Calculated properties

At the DFT (PBEsol) level, MgZn2-type ScFe2 shows a net spin moment of 0.79 Bohr magnetons per atom. When it is measured, the net moment is 0.773 μB/atom (at 4 K, from magnetisation isotherms, on a powder).

At the G0W0 from HSE06 level, Tl2Hg3Se4 [C2/c] (on the r2SCAN+rVV10 structure) shows a calculated band-gap energy of 2.06 eV. Measurements on it find an optical gap of 1.57 eV (at an unstated temperature).

At the BEEF-vdW level, nickel(II) orthosilicate [Fd-3m, cubic] shows an elastic stiffness constant C33 of 306 GPa, an elastic stiffness constant C44 of 84.4 GPa and an elastic stiffness constant C66 of 84.4 GPa. In the lab, it shows a C44 of 106 GPa (spinel, single crystal, 298 K).

According to CAM-B3LYP, Gd4GaSbS9 [Aea2, orthorhombic] (structure from r2SCAN relaxation) has a calculated smallest direct gap of 5.97 eV. Measurements on it find a band gap of 2.41 eV (orthorhombic).